First-principles data

| crystal | space group | case | theory | remark | magnetic moment per atom [μB/atom] | experiment |
|---|---|---|---|---|---|---|
| beta-titanium(III) bromide | - | at 1 gigapascals | rVV10 | doubtful: the k-mesh, or the interpolation on it, may be too coarse | 0.04 | - |
| full-Heusler VRu2Si | - | at 7.5 gigapascals | r²SCAN | not the ground state | 0.25 | - |
| trigonal LaIrBiO6 | P312 | - | GGA-PBEsol | - | 0.10 | - |
| cubic perovskite strontium ferrate(IV) | - | biaxially strained by +1.5% in the (110) plane | rVV10 | - | 0.69 | unstrained SrFeO3 (Pm-3m): saturation moment per atom 0.7 μB (in a saturating field, 4 K, pulsed-field magnetization along [111]) |
| hexagonal MnAuGa | P6_3/mmc | - | LDA | - | 1.10 | - |
| CrAu3 | Pm-3m | - | rVV10+SOC | - | 1.12 | - |
| rhombohedral iron cyanamide | R-3m | lattice fixed to that of MnCN2 | r²SCAN | - | 0.00 | - |
| orthorhombic MnPt5 | Cmmm | - | GGA-PBEsol | - | 0.73 | - |